{"compound": "SrMoF6", "space_group": "P312", "system": "biaxially strained by +1.6% in the (11-20) plane", "method": "DFT (r2SCAN)", "largest single-site spin moment (m_max) [Bohr magnetons]": 1.266}
{"compound": "AuSH", "space_group": "P-1", "method": "r2SCAN+D3(BJ)", "formation energy per atom [eV per atom]": -0.07}
{"compound": "ZrNbSb", "space_group": "I4/mmm", "system": "biaxially strained by +2% in the (100) plane", "method": "PET-MAD-S 1.6 (machine-learned potential)", "wavenumber of the lowest-lying optical phonon at the Brillouin zone centre (negative if imaginary) [cm⁻¹]": 75.55}
{"compound": "Sn2SSe3", "space_group": "C2", "method": "PET-OMat-S (machine-learned potential)", "mean atomic volume [Å³/atom]": 33.5}
{"compound": "Li2Ca2AsP", "space_group": "P-4m2", "method": "r2SCAN+D3(BJ)", "highest phonon frequency at q = 0 for the cell used in the calculation [cm⁻¹]": 357.4}
{"compound": "W3VCN", "space_group": "Imm2", "system": "+3% biaxial strain in the (010) plane, other dimensions held", "method": "PET-MAD-S 1.6 (machine-learned potential)", "wavenumber of the lowest-lying optical phonon at the Brillouin zone centre (negative if imaginary) [cm⁻¹]": 57.01}
{"compound": "KC", "space_group": "Immm", "method": "BEEF-vdW", "mean atomic volume [Å³/atom]": 27.4, "experiment": "KC (C2/m): volume 32.07 Å³/atom (diffraction)"}
{"compound": "chalcopyrite magnesium silicon diphosphide", "space_group": "I-42d", "system": "at p = 1 GPa", "method": "BEEF-vdW", "mean atomic volume [Å³/atom]": 20.8, "experiment": "MgSiP2 (I-42d) at ambient pressure: volume 20.65 Å³/atom (diffraction)"}
{"compound": "titanium tritelluride", "space_group": "P2_1/m", "system": "at p = 4 GPa", "method": "HSE06+D3(BJ)", "remark": "without LO-TO splitting", "highest Γ-point phonon frequency [cm⁻¹]": 301}
{"compound": "TiPt2Se5Te", "space_group": "Cm", "system": "at p = 1.5 GPa", "method": "BEEF-vdW", "mean atomic volume [Å³/atom]": 23.6}
{"compound": "Co2FeSi", "space_group": "Fm-3m", "system": "biaxially strained by +2.25% in the (001) plane", "method": "WC", "calculated band gap [eV]": 0.00}
{"compound": "SrTaN2", "space_group": "R-3m", "system": "cell parameters taken from CaTaN2", "method": "SG4", "ρ_0λ within the basal plane [10⁻¹⁶ Ω m²]": 10.05, "product of resistivity and electron mean free path along the c direction [10⁻¹⁶ Ω m²]": 13.21}
{"compound": "BaCa4O5", "space_group": "C2/m", "method": "DFT-PBEsol", "B_0 [GPa]": 98}
{"compound": "W2AlGaS8", "space_group": "Cm", "method": "HSE12s", "mixing energy relative to WAlS4 and WGaS4 in the C2/m structure [meV per atom]": 0.211}
{"compound": "Ga2AlP3", "space_group": "I-4m2", "system": "at 3 GPa", "method": "DFT (r2SCAN)", "wavenumber of the lowest-lying optical phonon at the Brillouin zone centre (negative if imaginary) [cm⁻¹]": 103.7, "average κ_L at 300 K [W/(m·K)]": 55.91, "phonon thermal conductivity perpendicular to the c-axis at 300 K [W/(m·K)]": 59.79, "average κ_L at 300 K (isotopically pure) [W/(m·K)]": 57.68}
{"compound": "Y3RuZn2", "space_group": "P4/mmm", "method": "DFT (r2SCAN)", "product of resistivity and electron mean free path along the c direction [10⁻¹⁶ Ω m²]": 13.52}